Simulation summary

HSE06 gives monoclinic Cd2BN2Cl (C2/c) a cell volume per atom of 17.9 Å^3/atom. PBEsol predicts that Na2LiI3Br6 (C2/m) has a cell volume per atom of 34.5 Å^3/atom. rVV10 gives rhombohedral CdGe3I8 (R-3m) a cell volume per atom of 36.7 Å^3/atom. MS1 predicts that tetragonal PdSn2 (I4/mcm) has a cell volume per atom of 20.6 Å^3/atom. Experimentally, PdSn2 (I41/acd) has a volume of 21.37 Å³/atom (diffraction). PET-OMat-S (machine-learned potential) gives trigonal Ni2CuGa3 (P-3m1) a cell volume per atom of 12.8 Å^3/atom. MACE-MPA-0 (machine-learned potential) gives monoclinic ordered La3N2Se0.5S0.5 (C2/m) a cell volume per atom of 21.2 Å^3/atom. optPBE-vdW predicts that tetragonal BaCuGaGe2 (I-4m2) has a cell volume per atom of 22.1 Å^3/atom. r2SCAN gives Ce2Mn2SiGe (P4mm) a cell volume per atom of 18.9 Å^3/atom. rev-vdW-DF2 gives SrIn2I4 (C2/m) (-1.6% biaxial strain in the (010) plane) a cell volume per atom of 41.3 Å^3/atom. PET-OMat-S+D3(BJ) (machine-learned potential) gives trigonal MgZn2N2 (P-3m1) (-1% equibiaxial strain in (0001)) a cell volume per atom of 10.7 Å^3/atom. PET-OMAD-S (machine-learned potential) gives RbMgInBr6 (P312) a cell volume per atom of 35.0 Å^3/atom. PBEsol gives monoclinic ordered Pt3Si0.5Ge1.5 (C2/m) (uniaxial [100] strain of +0.8%) a cell volume per atom of 15.7 Å^3/atom. vdW-DF-C09 predicts that triclinic CuBiW2O8 (P1) has a cell volume per atom of 13.1 Å^3/atom. When it is measured, the volume is 13.12 Å³/atom (diffraction). HSE06 gives rhombohedral GeSi8C (R3m) (+1.5% equibiaxial strain in (10-10)) a cell volume per atom of 18.7 Å^3/atom. PET-OMat-S (machine-learned potential) gives GaAl3N4 (P-43m) (at 5 GPa) a cell volume per atom of 10.6 Å^3/atom. mBEEF predicts that monoclinic Sr2MgPbS4 (P2/m) has a cell volume per atom of 25.2 Å^3/atom.